Simulation summary

[PBE+D3(BJ)] trigonal MgBrI in #156: lattice constant a = 3.982 Å, lattice constant c = 6.529 Å, density = 4.280 g/cm³, mean distance to the nearest neighbour = 2.770 Å, shortest distance from I to its first shell of neighbours = 2.878 Å, longest distance from I to its first shell of neighbours = 2.878 Å
[r²SCAN+D3(BJ)] zinc-blende AlP in #216, -4.5% uniaxial deformation along [110]: energy relative to the unstrained cell = 18.92 meV/atom, uniaxial stress, positive in tension = -6.736 GPa
[DFT-r2SCAN] 8H-ZnS in P63mc: volume = 19.5 Å³ per atom; vs experimental value: volume = 19.71 Å³/atom (8-layer polytype, diffraction)
[DFT-PBE] cinnabar-type HgSe, under biaxial strain of +1.5% in the (0001) plane: calculated smallest direct gap = 0.766 eV; vs experimental value: unstrained HgSe (F-43m): band gap = 0.0 eV (zero-gap material)
[PBE+D3(BJ)] hexagonal VReS₂Te₂ in #187, under biaxial strain of +1% in the (0001) plane: strain normal to the (0001) plane = -0.481 %
[DFT-PBE] wurtzite GaAs, +3.6% strain along the [11-20] axis, no transverse cell relaxation: mean distance to the nearest neighbour = 2.513 Å, shortest distance from Ga to its first shell of neighbours = 2.513 Å, longest distance from Ga to its first shell of neighbours = 2.539 Å
[PET-OMat-S (machine-learned potential)] orthorhombic ZnSiO₃ in #44, under biaxial strain of -2% in the (010) plane: volume = 8.8 Å³ per atom; vs experimental value: unstrained ZnSiO3 (C2/c): volume = 11.05 Å³/atom (diffraction)
[SevenNet-l3i5 (machine-learned potential)] tetragonal PdIrGe in #129: bulk modulus = 142 GPa
[PBEsol0] rhombohedral AlInGa₂S₆ in #146, +3% uniaxial deformation along [11-20]: calculated smallest direct gap = 2.832 eV
[DFT-PBE] TiCo2Hg in Fm-3m: mean Fermi velocity = 2.747 10⁵ m/s, shear modulus (Hill average) = 46.48 GPa, Young's modulus (Hill average) = 127.8 GPa, elastic constant C11 = 206.6 GPa, elastic constant C12 = 152.3 GPa, elastic constant C44 = 66.60 GPa
[PBE+D3(BJ)] orthorhombic W₃MoSe₆Te₂ in #25, applied [010]–[001] shear of +5.4%: electron effective mass = 0.71 electron masses
[DFT-r2SCAN] orthorhombic ZrTi₂O₆ in #21 (remark: doubtful: it includes the strain energy of another functional's geometry): formation energy = -3.26 eV per atom
[MACE-MPA-0 (machine-learned potential)] L12 PdCo₃: longitudinal speed of sound in a polycrystal = 5.780 km/s, transverse speed of sound in a polycrystal = 3.234 km/s, elastic Debye temperature = 466.1 K
[GLLB-SC] monoclinic PbGe₃Se₄ in #6, under biaxial strain of +3% in the (001) plane: hole mass (harmonic mean over directions) = 0.867 m_e
[DFT-PBE] InGa2AlP4 in Cm, -2% biaxial strain in the (010) plane: energy relative to the unstrained cell = 9.110 meV/atom, mean in-plane stress, positive in tension = -3.269 GPa
[EAM (force field)] FeCo2Ni in P-6m2: elastic constant C44 = 50.94 GPa, Poisson's ratio (Hill average) = 0.347, longitudinal speed of sound in a polycrystal = 5.281 km/s, transverse speed of sound in a polycrystal = 2.558 km/s, elastic Debye temperature = 383.2 K
[DFT-PBE] orthorhombic Ca₄Mn₅P₅ in #38: lattice constant a = 7.753 Å, lattice constant b = 3.948 Å, lattice constant c = 33.49 Å
[MACE-MPA-0 (machine-learned potential)] hexagonal Nb₃Co₃GeSi₂ in #174: elastic constant C44 = 151.2 GPa, Poisson's ratio (Hill average) = 0.303, longitudinal speed of sound in a polycrystal = 6.510 km/s, transverse speed of sound in a polycrystal = 3.462 km/s, elastic Debye temperature = 480.6 K
[DFT-PBEsol] orthorhombic PtNiSi₂ in #31, at p = 3 GPa: volume = 13.2 Å³ per atom
[PET-MAD-S 1.6+D3(BJ) (machine-learned potential)] monoclinic Hf₄SSe₆Te in #6: shear modulus (Hill average) = 21.58 GPa, Young's modulus (Hill average) = 52.71 GPa
[DFT-PBEsol] tetragonal Li₂SrTa₂Te₇ in #139: formation energy = -0.42 eV per atom
[SevenNet-0 (machine-learned potential)] tetragonal Mg₃Na₂P₂S in #123, under biaxial strain of -2.4% in the (001) plane, other dimensions fixed: energy relative to the unstrained cell = 10.59 meV/atom, mean in-plane stress, positive in tension = -3.866 GPa
[DFT-PBE] trigonal ZnSiN₂ in #156: lowest optical phonon at the zone centre (negative if imaginary) = 164.9 cm⁻¹
[PET-OMat-S (machine-learned potential)] orthorhombic Ni₂LiAg₃H₄ in #38: formation energy = 0.07 eV per atom
[PET-OMat-S (machine-learned potential)] monoclinic CdCrMnO₄ in #15, applied [100]–[010] shear of +3.6%: energy relative to the unstrained cell = 3.840 meV/atom, shear stress = 2.801 GPa
[LAK] trigonal MgSnN₂ in #156: volume = 14.2 Å³ per atom
[r²SCAN+D3(BJ)] trigonal In₄Se₃S in #164, ordering with P-3m1 symmetry, 0% of pairs unlike: density = 5.242 g/cm³, mean distance to the nearest neighbour = 2.614 Å, lattice constant a = 3.985 Å, lattice constant c = 33.55 Å
[DFT-r2SCAN] cubic NiFe in #227 (remark: doubtful: it includes the strain energy of another functional's geometry): formation energy = 0.00 eV per atom
[DFT-PBEsol] cubic TiSi₂ in #225: magnetic moment = 0.08 μB per atom
[PET-OMat-S (machine-learned potential)] hexagonal HfSiC₂ in #186: formation energy = -0.07 eV per atom
[LDA (VWN)] hexagonal NbN in #186: density of states within about 0.2 eV of the Fermi level = 0.295 states/eV per atom, mean Fermi velocity = 3.303 10⁵ m/s
[vdW-DF] L10 CoPd, under biaxial strain of +2% in the (001) plane, other dimensions fixed: calculated band gap = 0.00 eV; vs experimental value: unstrained Pd0.5Co0.5 (alloy): band gap = 0 eV (metallic, no gap)